First-principles data

ordered W₀.₇₅Mo₀.₂₅Si₂ (space group P2/m, monoclinic), -1.5% biaxial strain in the (010) plane; PBEsol; volume 13.1 Å³ per atom
Pb₂HfGeSi₂N₈ (space group Cm, monoclinic); MACE-MPA-0 (machine-learned potential); volume 11.8 Å³ per atom
WGeSi₂O₈ (space group P3, trigonal); MACE-MPA-0 (machine-learned potential); volume 18.4 Å³ per atom
diamond (carbon), +2% biaxial strain in the (110) plane; PBEsol+D3(BJ); volume 5.8 Å³ per atom [measured: unstrained C (Fd-3m): volume = 5.67 Å³/atom (293 K, diffraction)]
TiF2Br2 (space group Cmmm), +1.6% biaxial strain in the (010) plane; optB88-vdW; volume 25.1 Å³ per atom
ordered LiAlSi₀.₅Ge₁.₅O₆ (space group P1, triclinic), +0.8% uniaxial strain along [100]; PET-OMat-S (machine-learned potential); volume 10.8 Å³ per atom
ordered Ge₁.₅Si₁.₅N₄ (space group Pm, monoclinic), -0.8% biaxial strain in the (010) plane; PET-MAD-S 1.6 (machine-learned potential); volume 11.2 Å³ per atom
diniobium carbide (space group P-3m1, trigonal), +1.5% uniaxial strain along [11-20]; PBE; volume 14.1 Å³ per atom
LiAuTa₂O₆ (lithium gold tantalum oxide) (space group R3, rhombohedral); SevenNet-l3i5 (machine-learned potential); volume 12.0 Å³ per atom
ordered W₀.₂₅Mo₀.₇₅S₂ (space group Pmm2, orthorhombic); rev-vdW-DF2; volume 17.9 Å³ per atom
GeBi3SbS7 (space group P3m1); LDA; volume 23.2 Å³ per atom
Fe-Pt-Pd compound Fe₂PtPd (space group Cmmm, orthorhombic), at 8 GPa; EAM (force field); volume 12.5 Å³ per atom
Ba₃Ge₂ (barium germanide) (space group P4₃2₁2, tetragonal); PBEsol; volume 33.2 Å³ per atom
ordered Hg₀.₅Cd₀.₅S₀.₅Te₀.₅ (space group P-4m2, tetragonal); r2SCAN; volume 30.3 Å³ per atom
rock-salt manganese telluride (space group Fm-3m, cubic); PET-OMat-S (machine-learned potential) (remark: not the ground state); volume 23.9 Å³ per atom [measured: volume = 26.73 Å³/atom (diffraction)]
gallium(II) sulfide (space group P6₃mc, hexagonal); PBE+D3(BJ); volume 21.5 Å³ per atom [measured: GaS (P63/mmc): volume = 21.57 Å³/atom (diffraction)]
BiSbO4 (space group Cmmm), +1.6% biaxial strain in the (001) plane; MACE-MPA-0 (machine-learned potential); volume 15.1 Å³ per atom [measured: unstrained BiSbO4 (C2/c): volume = 12.86 Å³/atom (293 K, diffraction)]
ordered Zr₀.₅Ti₀.₅O₂ (space group Pmma, orthorhombic), -1.5% uniaxial strain along [010]; PET-MAD-S 1.6+D3(BJ) (machine-learned potential); volume 12.7 Å³ per atom
ordered Cd₀.₂₅Zn₀.₇₅S₀.₇₅Se₀.₂₅ (space group P3m1, trigonal); PET-OMat-S (machine-learned potential); volume 22.5 Å³ per atom
ordered Mg₀.₇₅Zn₀.₂₅O (space group Cmmm, orthorhombic), -2.4% uniaxial strain along [010]; PBE; volume 9.7 Å³ per atom
AgRh3Fe2O8 (space group R3m); PBE+U; volume 11.8 Å³ per atom
La-Pt-Al-Sn compound La₂PtAlSn₂ (space group Imm2, orthorhombic), +0.8% biaxial strain in the (001) plane; PBE; volume 27.2 Å³ per atom
TiNbAlC (space group P-6m2), -0.8% biaxial strain in the (0001) plane; rev-vdW-DF2; volume 14.0 Å³ per atom
ordered K₀.₈Na₀.₂Cl (space group I4/m, tetragonal), at 8 GPa; r2SCAN; volume 23.3 Å³ per atom
Ag-Cu-Ni-Sn compound AgCuNiSn (space group Pmm2, orthorhombic), -1.5% uniaxial strain along [001]; PBE; volume 15.5 Å³ per atom
zinc oxide, at 10 GPa; LDA; volume 10.9 Å³ per atom [measured: ZnO (P63mc) at ambient pressure: volume = 11.80 Å³/atom (diffraction)]
TiAl3-type NbGa₃; PBEsol; volume 15.4 Å³ per atom [measured: volume = 15.65 Å³/atom (293 K, diffraction)]
CaOsO₂Se (space group P4/mmm, tetragonal), at 3 GPa; PBE; volume 16.4 Å³ per atom
ordered Zr₀.₅Ti₀.₅N (space group P4/mmm, tetragonal); r2SCAN; volume 10.9 Å³ per atom
rhombohedral molybdenum disulfide; MACE-MPA-0+D3(BJ) (machine-learned potential); volume 17.5 Å³ per atom [measured: volume = 17.61 Å³/atom (diffraction)]
Tm-V-Fe compound TmV₂Fe₁₀ (space group Immm, orthorhombic); PBE; volume 12.8 Å³ per atom
HfRh3 (space group Pm-3m); r2SCAN; volume 15.0 Å³ per atom [measured: volume = 14.96 Å³/atom (diffraction)]